Calculations on tetragonal ordered Zr0.5Ti0.5O2 in #115 (on the lattice of GeTiO4) with PBEsol (remark: doubtful) yield an electron effective mass of 1.09 m_e. With r2SCAN, we obtain for rhombohedral GaP in #166 a volume of 20.6 Å³/atom. In the lab, GaP (F-43m) shows a volume of 20.24 Å³/atom (diffraction).